Q: What does SG4 give for CdPb3Se4 (space group #139)?
A: The volume is 27 Å³ per atom.

Task: estimate the PBEsol result for PtFe6Mn (space group #25) (on the lattice of MnFe6Ni).
Answer: magnetic moment per atom 1.9 μB/atom

Q: What does r2SCAN give for GaPd2SrP (space group #107)?
A: The ΔHf is -0.9 eV per atom.

Q: What does r2SCAN+D4 give for CH5NO2 (space group #7)?
A: The volume is 9 Å³ per atom.

Q: What does WC give for ordered RbAlSe1.5S0.5 (space group #1) (at 3 GPa)?
A: The theoretical Eg is 2.9 eV.

Q: What does HSE06+D3(BJ) give for orthorhombic benzene (C6H6) (+2.25% biaxial strain in the (010) plane)?
A: The average electron effective mass is 2.43 m_e.

Q: What does GW (G₀W₀@r2SCAN) give for MgNa2SnS4 (space group P-42m) (on the lattice of MgAg2SnS4)?
A: The theoretical minimum direct band gap is 3.855 eV.

Task: estimate the PBEsol result for CoVAl (space group I4mm).
Answer: incompressibility 187 GPa

Task: estimate the r2SCAN+rVV10 result for In2O3 (space group #36) (-1.5% biaxial strain in the (001) plane).
Answer: volume 18 Å³ per atom
Experiment gives unstrained In2O3 (R-3c) a volume of 12.61 Å³/atom (diffraction).

Q: What does HSE06 give for Mg2Pd6B (space group #225)?
A: The density of states N(E) averaged over approximately EF ± 0.2 eV is 0.183 states/eV per atom.

Task: estimate the MACE-MPA-0 (machine-learned potential) result for AlAgPtSc (space group #216).
Answer: incompressibility 122 GPa

Q: What does mBEEF give for ZnS (space group Cmcm)?
A: The average electron effective mass is 0.54 m_e.
In the lab, ZnS (F-43m) shows an electron mass of 0.2 m_e (infrared cyclotron resonance in pulsed fields).

Task: estimate the PBEsol result for CuNbO3 (space group C2/m) (+0.5% uniaxial strain along [001]).
Answer: theoretical Eg 1.1 eV
In experiments on unstrained CuNbO3 (C2/m), the band gap is 2.0 eV (approximate value).

Task: estimate the r2SCAN result for ordered RbPbP0.5As0.5 (space group #156).
Answer: Debye characteristic temperature from elastic data 164.1 K

Q: What does LDA give for HgSn2PbTe4 (space group #10)?
A: The density of states N(E) averaged over approximately EF ± 0.4 eV is 0.321 states/eV per atom.

Q: What does PET-OMat-S (machine-learned potential) give for Ni4Al (space group I4/m)?
A: The elastic constant C44 is 116.2 GPa, the Poisson's ratio (Voigt–Reuss–Hill average) is 0.314, the longitudinal wave speed cL in a polycrystal is 6.132 km s⁻¹, the polycrystalline transverse sound velocity is 3.193 km s⁻¹ and the Debye characteristic temperature from elastic data is 476.0 K.